DFT results

At the HSE level, Li4NH in I4_1/a, #88 shows a calculated band-gap energy of 3.04 eV. At the HSEsol level, In3AlP4 in P-43m shows a calculated band-gap energy of 2.08 eV. Experiment gives In3AlP4 (alloy, P63mc) a band gap of 2.05 eV (nanostructure, 300 K, cathodoluminescence). At the HSE level, Cr4GaAgS8 in F-43m, #216 shows a calculated band-gap energy of 1.81 eV. According to r²SCAN, GaCoMn in I4mm, #107 has a calculated band-gap energy of 0.00 eV.